{"compound": "orthorhombic Au3AgPd2", "space_group": "Fddd", "method": "r2SCAN meta-GGA", "average net Bader charge per Pd atom [e]": 0.04, "average net Bader charge per Ag atom [e]": 0.28, "average net Bader charge per Au atom [e]": -0.12}
{"compound": "tetragonal Al2Ir2Mg", "space_group": "P4/mbm", "method": "r2SCAN meta-GGA", "absolute value of eQV_zz/h at the aluminum nucleus [MHz]": 5.56, "frequency of the uppermost Al NQR line [MHz]": 1.64}
{"compound": "C11H9ClN2", "space_group": "P-1", "method": "r2SCAN+rVV10", "hydrostatic pressure coefficient of the energy gap [meV/GPa]": -199, "calculated dE_g/d ln V [eV]": 2.32, "calculated rate of change of the minimum vertical gap with the natural logarithm of volume [eV]": 1.18, "modulus of hydrostatic compression [GPa]": 11.6}
{"compound": "ScMnGe", "space_group": "P-62m", "method": "r2SCAN meta-GGA", "remark": "metallic, and in good metals electrons carry most of the heat", "bulk modulus divided by modulus of rigidity": 1.39, "longitudinal sound velocity v_L [km/s]": 5.72, "transverse wave speed c_T [km/s]": 3.47, "mean acoustic wave velocity [km/s]": 3.84, "T_D [K]": 442, "κ_ph,min [W/mK]": 1.1}
{"compound": "monoclinic RhCa2SrO6", "space_group": "P21/c", "method": "r2SCAN meta-GGA", "ΔE_f [eV/atom]": -2.16}
{"compound": "Y2Ir2In3", "space_group": "C2/m", "method": "r2SCAN meta-GGA", "volume [Å³ per atom]": 21.7}
{"compound": "monoclinic Mn2NiSe4", "space_group": "C2/m", "method": "r2SCAN meta-GGA", "DOS at the Fermi level [per eV per atom]": 0.32}
{"compound": "triclinic C18H26Mo4N6O14", "space_group": "P-1", "method": "r2SCAN with spin–orbit coupling", "magnitude of the valence-band spin splitting [meV]": 0.00, "coefficient α of the SOC-induced valence-band spin splitting [eV Å]": 0.00, "conduction-band spin splitting [meV]": 0.00, "conduction-band spin-splitting constant α [eV Å]": 0.00}
{"compound": "triclinic Ag4TeSe2", "space_group": "P1", "method": "r2SCAN shifted to the HSE06 gap", "calculated absorption onset relative to the band gap [eV]": 0.28, "direct absorption onset at α = 10 μm⁻¹ [eV]": 1.44, "direct optical absorption coefficient α at λ = 589 nm [per μm]": 36, "limiting efficiency of a 0.5-micrometre-thick solar cell based on the direct absorption spectrum [%]": 22.9}
{"compound": "PdCuP", "space_group": "F-43m", "method": "r2SCAN meta-GGA", "avg. Bader vol. (Pd) [Å³]": 16.9, "avg. Bader vol. (Cu) [Å³]": 11.7, "avg. Bader vol. (P) [Å³]": 15.0}
{"compound": "monoclinic CrRbP2Se3S4", "space_group": "C2", "method": "r2SCAN+rVV10", "calculated E_g^dir [eV]": 2.04}
{"compound": "Zn3(AsO4)2·8H2O", "space_group": "C2/m", "method": "HSE06 hybrid DFT", "calculated E_g^dir [eV]": 5.60, "calculated band gap with SOC [eV]": 5.42}
{"compound": "Na2Zn2(C2O4)3·2H2O", "space_group": "P21/c", "method": "r2SCAN+rVV10", "incompressibility [GPa]": 35}
{"compound": "orthorhombic AlZr2Si2", "space_group": "Immm", "method": "r2SCAN meta-GGA", "unscreened Drude ħω_p [eV]": 4.29, "minimum principal-axis bare plasma energy ħω_p,min [eV]": 3.61, "lowest plasmon energy [eV]": 17.45, "total solar absorptance of an opaque surface [%]": 45, "visible light transmittance of a 10 nm film [%]": 21, "hyperbolic bandwidth [eV]": 0.00}
{"compound": "triclinic C8H10N2OS", "space_group": "P-1", "method": "r2SCAN+rVV10", "C44 [GPa]": 5.6, "C55 [GPa]": 13.2, "C66 [GPa]": 8.4, "C14 [GPa]": -1.4, "C15 [GPa]": 8.6, "C16 [GPa]": -0.4}
{"compound": "orthorhombic ordered KNa0.5Li0.5Te", "space_group": "Ibam", "method": "r2SCAN+rVV10", "ΔE_f [eV/atom]": -1.22}
{"compound": "LaMo2B6", "space_group": "Immm", "method": "r2SCAN meta-GGA", "unscreened Drude ħω_p [eV]": 4.58, "minimum principal-axis bare plasma energy ħω_p,min [eV]": 4.22, "lowest plasmon energy [eV]": 20.65, "localized surface plasmon resonance quality factor −ε_1/ε_2 at 633 nm": 0.26, "total solar absorptance of an opaque surface [%]": 42, "visible light transmittance of a 10 nm film [%]": 30}
{"compound": "orthorhombic ZnPt2Y2", "space_group": "Immm", "method": "r2SCAN meta-GGA", "wavelength of the reflectance dip [nm]": 400, "reflectance R(λ_dip) [%]": 29}
{"compound": "tetragonal dysprosium niobate", "method": "r2SCAN meta-GGA", "remark": "4f levels left out", "calculated band-gap energy [eV]": 4.37, "expt.": "DyNbO4 (monoclinic fergusonite, C2/c): band gap 4.9 eV (powder, 300 K, diffuse reflectance)"}
{"compound": "monoclinic PuLiKCl5", "space_group": "C2/c", "method": "r2SCAN+U", "absolute value of eQV_zz/h at the lithium nucleus [MHz]": 0.027, "frequency of the uppermost Li NQR line [MHz]": 0.014}
{"compound": "tetragonal Sr5Ba2Sb3O2", "space_group": "I4/mmm", "system": "recoil-free γ-ray resonance absorption by antimony-121", "method": "r2SCAN+rVV10", "site-averaged isomer shift δ_IS (rel. to InSb) [mm/s]": 1.56}
{"compound": "trigonal ordered Rb1.5K0.5WS4", "space_group": "P-3m1", "method": "r2SCAN+rVV10", "V_zz at the K nucleus [×10²¹ V/m²]": -1.36, "EFG asymmetry parameter η at the K site": 0.00, "absolute value of eQV_zz/h at the potassium nucleus [MHz]": 1.99, "frequency of the uppermost K NQR line [MHz]": 0.994, "V_zz at the W nucleus [×10²¹ V/m²]": -5.08, "EFG asymmetry parameter η at the W site": 0.00}
{"compound": "Bi2O(SO4)2", "space_group": "P-1", "method": "r2SCAN meta-GGA", "electron occupation of the 6s subshell per bismuth atom": 1.8, "centroid of the occupied Bi 6s PDOS (E_VBM = 0) [eV]": -7.77, "electron occupation of the 6p subshell per bismuth atom": 1.2, "centroid of the occupied Bi 6p PDOS (E_VBM = 0) [eV]": -4.02, "electron occupation of the 3p subshell per sulfur atom": 1.2, "centroid of the occupied S 3p PDOS (E_VBM = 0) [eV]": -6.19}
{"compound": "Hf2NiB2", "space_group": "Cmmm", "method": "r2SCAN meta-GGA", "absolute value of eQV_zz/h at the nickel nucleus [MHz]": 10.5, "frequency of the uppermost Ni NQR line [MHz]": 5.28, "V_zz at the B nucleus [×10²¹ V/m²]": 0.33, "EFG asymmetry parameter η at the B site": 0.59, "absolute value of eQV_zz/h at the boron nucleus [MHz]": 0.320, "frequency of the uppermost B NQR line [MHz]": 0.169}